Task: estimate the SevenNet-0 (machine-learned potential) result for Zr4CN2 (#139).
Answer: volume 14 Å³/atom

Q: What does DFT (PBEsol) give for cubic dimagnesium stannide?
A: The volume is 26 Å³/atom.
Measurements on it find a volume of 25.73 Å³/atom (diffraction).

Task: estimate the DFT (r2SCAN) result for Mn2PCl (R-3m) (remark: not the ground state).
Answer: density of states within about 0.2 eV of the Fermi level 0.573 states/eV per atom, mean Fermi velocity 3.230 10⁵ m/s, spin polarisation near the Fermi level 30.63 % and largest spin moment on one atom 3.258 μB

Q: What does DFT (PBEsol) give for Mg7La (#123) (+1% biaxial strain in the (001) plane) (remark: without LO-TO splitting)?
A: The highest zone-center phonon frequency is 237 cm-1.